Computed values

crystal; space group; system; lab value; method; remark; result
tetragonal NbMoRu6; P4/mmm; -; -; LAK; doubtful: it includes the strain energy of another functional's geometry; E_form -0.06 eV atom⁻¹
tetragonal WGeSi; I4mm; -; -; PET-OMat-S (machine-learned potential); -; "Hill shear modulus 138.1 GPa; VRH Young's modulus 332.9 GPa; elastic stiffness c11 325.9 GPa; elastic stiffness c12 136.8 GPa; elastic stiffness c13 91.96 GPa; elastic stiffness c33 404.0 GPa"
Sr2RuNbO6; P4/mcc; -; -; DFT (PBEsol); -; atomic volume 12.4 Å³/atom
TiRhAl2; Pmc21; -; -; DFT (PBEsol); -; density of states within about 0.2 eV of the Fermi energy 0.837 states/eV per atom
orthorhombic ordered Si0.5Ge0.5; Pmma; -1% isotropic strain within the (100) plane; Si0.5Ge0.5 (alloy, amorphous): optical gap 1.43 eV (film, hydrogenated a-Si,Ge:H, about 50 at.% Ge, magnetron sputtered, Tauc plot); rSCAN; -; computed electronic band gap 0.58 eV
NiAs-type titanium(II) selenide; P6_3/mmc; -; -; r2SCAN meta-GGA; -; lowest q = 0 optical phonon frequency ν_opt (minus sign if imaginary) 170.2 cm^-1
orthorhombic Ni2Fe3; Immm; -; Fe0.6Ni0.4 (alloy, Fm-3m): ordered moment 2.44 μB (polycrystal, for Fe, 298 K, disordered, neutron scattering); DFT (PBE); -; "total DOS at the Fermi energy 0.889 states/eV per atom; spin polarisation in the vicinity of the Fermi level -63.99 %; largest atomic spin magnetic moment 2.618 μB"
ordered GeS0.5Se0.5; -; sheet, strained +2.4% along both in-plane axes; -; DFT (PBE); -; lowest q = 0 optical phonon frequency ν_opt (minus sign if imaginary) 78.27 cm^-1
rhombohedral lead titanium oxide; R3m; +2% axial strain in the [0001] direction; unstrained PbTiO3 (P4mm): volume 12.66 Å³/atom (90 K, diffraction); MACE-MPA-0 (machine-learned potential); -; atomic volume 13.2 Å³/atom
monoclinic Mo4S3Se4Te; Pm; -; -; HSE06@PBE; -; computed minimum direct band gap 1.561 eV
tetragonal divanadium hydride; I4_1/amd; +2% isotropic strain within the (100) plane; unstrained VH0.5 (alloy): band gap 0 eV (a metal, no gap); DFT (PBEsol); -; computed electronic band gap 0.00 eV
trigonal ordered MgS0.5Se0.5; P3m1; pressure: 4 GPa; -; DFT (PBE); -; atomic volume 23.2 Å³/atom
rhombohedral AgIn2; R3m; pressure: 2 GPa; -; DFT-LDA; -; density of states within about 0.2 eV of the Fermi energy 0.353 states/eV per atom
monoclinic ordered Hf0.5Zr0.5O2; P2_1/m; -; -; DFT (PBE); -; E_form -3.47 eV atom⁻¹
cubic BaSnSO6; F-43m; -; -; DFT (PBEsol); -; atomic volume 12.2 Å³/atom
trigonal Au4Cu5Sn3; P3m1; -; -; r2SCAN meta-GGA; doubtful: it includes the strain energy of another functional's geometry; E_form 0.07 eV atom⁻¹